DFT results

Within SCAN, monoclinic NaH3Se2O6 (space group P2_1/c) is found to have an E_f of -1.1 eV/atom. Measurements on NaH3Se2O6 (P21/c) find a formation enthalpy of -1316.6 kJ/mol (single crystal, 298.15 K, solution/reaction calorimetry).
Within optB88-vdW, cubic Tl3VS4 (space group I-43m) is found to have a V/N of 27 Å3/atom. Experimentally, Tl3VS4 (I-43m) has a volume of 26.41 Å³/atom (diffraction).
Hg3AsS4Cl (space group P63mc) was studied in r²SCAN, where its lattice parameter a equals 7.508 Å. Experimentally, it has a = 7.451, c = 9.003 Å (hexagonal).
Within BLYP, fcc Ca is found to have a bulk modulus B of 15 GPa. Experiment gives it a bulk modulus of 17.2 GPa (fcc, 298 K, annealed).